Simulation summary

Calculations on B6As5Sb [Cm] with hybrid DFT (HSE06) yield a calculated energy gap of 1.51 eV.

With SG4, we obtain for ZnCaSb2 [#139] a volume per atom of 24.3 Å3/atom.

With DD-r2SCANH, we obtain for Zr2TiHfO8 [#5] a calculated direct gap E_g,dir of 5.494 eV.

With DFT (PBEsol), we obtain for Rh2O3(II)-type iron sesquioxide (+1% uniaxial strain along [100]) a N(E) within ~0.4 eV of E_F of 0.801 states/eV per atom, a DOS spin polarization near E_F of -81.58 % and a largest local magnetic moment (spin contribution) of 0.859 μB. As measured, unstrained Fe2O3 (R-3c) has an ordered moment of 4.6 μB (for Fe).

With DFT (r2SCAN), we obtain for In8Au2CaSr [#25] a calculated energy gap of 0.00 eV.

With HSE06+D3(BJ), we obtain for C11H6ClO3P [#2] (at 1.5 GPa) a calculated direct gap E_g,dir of 3.281 eV.

Calculations on InGa2P2As [#25] with hybrid DFT (HSE06) yield a calculated energy gap of 1.56 eV.

Calculations on silver aluminum oxide [#194] (+3.6% shear strain between [11-20] and [1-100]) with DFT (PBEsol) (remark: doubtful: two programs disagree under PBEsol) yield a hole effective mass (harmonic mean over directions) of 2.001 m₀.

Calculations on pyrite-type GeN2 [Pa-3] (+0.5% biaxial strain in the (001) plane) with GW (G₀W₀@PBEsol) yield a calculated direct gap E_g,dir of 4.076 eV.

With DFT (PBEsol), we obtain for AlScN2 [#166] an E_form of -1.67 eV/atom.

With hybrid DFT (HSE06), we obtain for Pt3Ti2ZrSi3 [#156] (-1% biaxial strain in the (0001) plane) a calculated energy gap of 1.77 eV.

Calculations on Cs2LiCrBr6 [P-3m1] (spins parallel) with GW (G₀W₀@r2SCAN) yield a calculated energy gap of 4.29 eV.

Calculations on Cu4P3S4 [#2] with DFT (r2SCAN) yield an electron band mass of 0.57 m₀.

Calculations on AuCd5 [P21/m] with PET-OMAD-S (machine-learned potential) (remark: doubtful: it relaxed to a cell whose proportions differ from the given one's by over 8%; without LO-TO splitting) yield a highest Γ-point phonon frequency of 139 cm⁻¹.

Calculations on GaCa2BaO4F [#140] with DFT (r2SCAN) yield a calculated energy gap of 4.88 eV.

Calculations on sulvanite Cu3NbS4 [P-43m] with DFT (PBEsol) yield an electron band mass of 1.20 m₀.

With TPSS, we obtain for Ti2MgB6 [#191] a N(E) within ~0.2 eV of E_F of 0.202 states/eV per atom.

With HSE06+D3(BJ), we obtain for C2H4N4 [Cc] a calculated energy gap of 6.52 eV.

Calculations on TiIrCo4 [F-43m] with WC yield a net magnetization of 0.96 Bohr magnetons per atom.

Calculations on PbZn4GeO8 [#12] with DFT (PBEsol) yield an onset of the high-absorption region (α ≥ 10/μm) of 2.642 eV, a R(589 nm) of 17.75 %, an optical constant n at 589 nm of 2.412, an extinction coefficient at 589 nm of 0.299, an optical constant n at 193 nm of 2.204 and an extinction coefficient at 193 nm of 0.938.

Calculations on cubic perovskite YbKF3 with hybrid DFT (HSE06) yield an electron band mass of 0.53 m₀.

Calculations on MoPdTe4 [P21/c] with mBEEF yield a N(E) within ~0.4 eV of E_F of 0.567 states/eV per atom.

Calculations on PdLa2As2 [#194] (at 1 GPa) with DFT (r2SCAN) yield a ΔV/V of -1.141 %.

Calculations on ZrBa2STe2Se [#71] with hybrid DFT (HSE06) yield a calculated direct gap E_g,dir of 0.660 eV.

With DFT (r2SCAN), we obtain for ZrV2C [Cmcm] an E_form of -0.39 eV/atom.

With WC, we obtain for Au8WNb [#83] (on the lattice of NbWPd8) a N(E) within ~0.2 eV of E_F of 0.916 states/eV per atom.

Calculations on C7H6As2 [#4] with HSE06+D3 yield a calculated direct gap E_g,dir of 2.648 eV.

Calculations on W3VSe8 [#25] (-0.5% biaxial strain in the (010) plane) with GFN1-xTB (tight binding) yield a N(E) within ~0.4 eV of E_F of 0.421 states/eV per atom, a strain energy of 0.439 meV atom⁻¹ and a mean in-plane stress σ_∥ (positive = tensile) of -0.804 GPa.

With hybrid DFT (HSE06), we obtain for SnPbS2 [#38] (+1% biaxial strain in the (001) plane, other dimensions held) an electron band mass of 0.22 m₀.

With DFT (PBEsol), we obtain for NiCu4Pt2Rh [#139] (-1.5% biaxial strain in the (001) plane, other dimensions held) a calculated energy gap of 0.00 eV.

Calculations on manganese tetraboride [#71] with DFT (r2SCAN) yield a D_calc of 4.481 g/cm³, a mean nearest-neighbour distance of 1.773 angstrom, a lattice parameter a of 2.947 angstrom, a unit-cell edge length b of 4.619 angstrom, a unit cell dimension c of 5.346 angstrom and an avg. NN distance at the Mn site (12 neighbors) of 2.140 angstrom. Experiment gives MnB4 (C2/m) a density of 4.45 g/cm³ (X-ray density).

With DFT (PBEsol), we obtain for In3MgLa4 [#166] (remark: without LO-TO splitting) a highest Γ-point phonon frequency of 186 cm⁻¹.